Simulation summary

BaCaCrF₇(100) slab (P2₁/c) by r²SCAN+U -> γ_surf 0.54 J/m2
MgIn₂S₄(100) slab (Fd-3m) by r2SCAN (remark: may be polar) -> γ_surf 0.71 J/m2
Pd2Bi (I4/mmm) by r²SCAN+rVV10 -> ρ 12.73 g/cm^3, decomposition energy (negative if stable) 27 meV atom⁻¹, atomization energy per atom 4.04 eV/atom, total DOS at the Fermi energy 0.38 per eV per atom
RbK₂TbV₂O₈ (P-3m1) by HSE06 (remark: 4f levels left out) -> calculated smallest direct gap 5.09 eV
In₂Sb₄S₉(01-11) slab (P-3c1) by r²SCAN+rVV10 -> γ_surf 0.31 J/m2
B32 NaIn by r2SCAN -> ρ 4.68 g/cm^3, decomposition energy (negative if stable) -7 meV atom⁻¹, atomization energy per atom 2.00 eV/atom, total DOS at the Fermi energy 0.14 per eV per atom; vs experiment: density 4.7 g/cm³ (B32)
BaZn₂O₃ (Cmc2₁) by r2SCAN -> ρ 5.83 g/cm^3, decomposition energy (negative if stable) 9 meV atom⁻¹
BaTe₃(100) slab (P-42₁m) by r²SCAN+rVV10 -> γ_surf 0.42 J/m2
LiAgO (I4/mmm), temperature: 300 by HSE06 -> maximum directional lattice thermal conductivity κ_lat at T = 300 K (BTE with HSE06 force constants) 5.25 W/m-K, κL,avg (300 K, isotopically pure, BTE, HSE06) 4.48 W/m-K, four-phonon scattering fraction for heat-carrying phonons at 300 K (BTE, HSE06) 18.1 %, phonon MFP at 50% of cumulative κL at 300 K from the HSE06 Boltzmann transport equation 38.4 nm, aa component of the lattice thermal conductivity tensor at 300 K (phonon Boltzmann equation, DFT-HSE06) 4.05 W/m-K, κL along b at 300 K (BTE, HSE06) 4.05 W/m-K
Sc₆FeSb₂ (P-62m) by r2SCAN -> calculated band gap 0.00 eV
Zr₂Pd₃Cd(110) slab (P4mm) by r2SCAN -> γ_surf 1.43 J/m2
HfNbC₂ (R-3m) by r2SCAN -> resistivity ρ at 300 K 21.2 uOhm cm
ordered In₀.₅Ga₀.₅N (I-42d) by r²SCANh -> calculated band gap 1.43 eV; vs experiment: In0.5Ga0.5N (alloy, wurtzite, P63mc): band gap 1.75 eV (film, 295 K, optical absorption)
Ti₃Al₂ (R-3m) by r2SCAN -> enthalpy of formation -0.35 eV/atom
K6ZnBi5 (Pmmn) by r²SCAN+rVV10, at 300 K with vibrations -> phonon-corrected volume V at 300 K from the r2SCAN meta-GGA 40.81 Å3/atom
BaAl₂O(BO₃)₂ (R32) by rev-vdW-DF2 -> enthalpy of formation -2.96 eV/atom